Computed values

Calculations on RbCoNiAl9 in P-6m2 with r2SCAN yield an atomic volume of 17.8 Å3/atom.

With r2SCAN, we obtain for CuSiO3 in Pmma an atomic volume of 11.7 Å3/atom. As measured, CuSiO3 (R-3) has a volume of 15.50 Å³/atom (diffraction).

With r2SCAN, we obtain for ThPdSi (thorium palladium silicide) in P6$_3$mc an atomic volume of 21.3 Å3/atom.

With HSE06, we obtain for SrFe$_2$(P$_2$O$_7$)$_2$ in P$\bar{1}$ an atomic volume of 12.4 Å3/atom. Measurements on SrFe2(P2O7)2 (P-1) find a volume of 12.15 Å³/atom (298 K, diffraction).

Calculations on Sc6TcPd5 in Cmmm with PBEsol yield an atomic volume of 17.1 Å3/atom.

Calculations on LiGeSbSe$_3$ in Pmn2$_1$ with r²SCAN+rVV10 yield an atomic volume of 22.9 Å3/atom.

With r2SCAN, we obtain for HfSeI in Pmmn an atomic volume of 29.9 Å3/atom.

Calculations on Ca2BeN2 in P21/c with r2SCAN yield an atomic volume of 14.2 Å3/atom.

Calculations on Zn5TeSe4 in R3m with r2SCAN yield an atomic volume of 23.9 Å3/atom.

Calculations on CaIn$_2$O$_4$ (calcium indium oxide) in Pnma with HSE06 yield an atomic volume of 12.6 Å3/atom.

Calculations on Cu2ZnGeTe4 in I-4 with r²SCAN+rVV10 yield an atomic volume of 26.8 Å3/atom.

Calculations on triclinic BiNbO$_4$ with r2SCAN yield an atomic volume of 13.8 Å3/atom. In the lab, it shows a volume of 13.55 Å³/atom (diffraction).

Calculations on rhombohedral GeSe in R3m with r²SCAN+rVV10 yield an atomic volume of 22.9 Å3/atom. In the lab, GeSe (Pnma) shows a volume of 22.91 Å³/atom (diffraction).

With r²SCAN+U+rVV10, we obtain for double perovskite strontium copper tellurate an atomic volume of 12.4 Å3/atom. In experiments on Sr2CuTeO6 (I4/m), the volume is 12.49 Å³/atom (diffraction).

With r2SCAN, we obtain for CuZn$_4$Sn$_3$P$_{16}$O$_{48}$ in P1 an atomic volume of 13.0 Å3/atom.

Calculations on CaRuO$_4$ (calcium ruthenium oxide) in Pbcn with r2SCAN yield an atomic volume of 13.2 Å3/atom.

Calculations on the Li-La-Tl compound LiLaTl in P$\bar{6}$m2 with r2SCAN yield an atomic volume of 27.0 Å3/atom.

Calculations on Nb$_{15}$C$_8$Sb in Cm with r2SCAN yield an atomic volume of 14.3 Å3/atom.

With r2SCAN, we obtain for ScMoO$_4$ (scandium molybdenum oxide) in P2/c an atomic volume of 11.2 Å3/atom.

With r2SCAN, we obtain for Al$_{42}$C$_{18}$ON$_{18}$ in P31m (ISPIN = 1) an atomic volume of 11.0 Å3/atom.

Calculations on Ti5Si3 in P63/mcm with r2SCAN yield an atomic volume of 15.3 Å3/atom. Experiment gives Ti5Si3 (P63/mcm) a volume of 15.57 Å³/atom (diffraction).

Calculations on Be$_8$SnSi$_8$Sb$_{15}$ in C2 with PBEsol yield an atomic volume of 24.1 Å3/atom.

With revTPSS, we obtain for Mn$_3$GaN (manganese gallium nitride) in R$\bar{3}$m an atomic volume of 10.8 Å3/atom. As measured, Mn3GaN (Pm-3m) has a volume of 11.85 Å³/atom (diffraction).

Calculations on the Hf-Rh compound Hf$_7$Rh$_3$ in P6$_3$mc with r2SCAN yield an atomic volume of 20.2 Å3/atom.

Calculations on MgZn$_4$S$_5$ (magnesium zinc sulfide) in P3m1 with r²SCAN+rVV10 yield an atomic volume of 20.0 Å3/atom.

Calculations on hexagonal TaB$_2$ with r2SCAN yield an atomic volume of 9.1 Å3/atom. Experiment gives it a volume of 8.81 Å³/atom (diffraction).

With r2SCAN, we obtain for Cs$_3$VSe$_4$ (cesium vanadium selenide) in I$\bar{4}$3m an atomic volume of 40.0 Å3/atom.

With r2SCAN, we obtain for the Hf-W compound HfW$_{31}$ in Fm$\bar{3}$m an atomic volume of 16.0 Å3/atom.

With r2SCAN, we obtain for BaGe$_3$ (barium germanide) in P6$_3$/mmc an atomic volume of 26.1 Å3/atom.

With r2SCAN, we obtain for NaTa$_2$N$_3$ (sodium tantalum nitride) in P$\bar{3}$m1 an atomic volume of 11.5 Å3/atom.

Calculations on Li4CoH5 in I4/m with r2SCAN yield an atomic volume of 7.4 Å3/atom.

With HSE06+D3, we obtain for Ta3TeI6Br in Cm an atomic volume of 29.2 Å3/atom.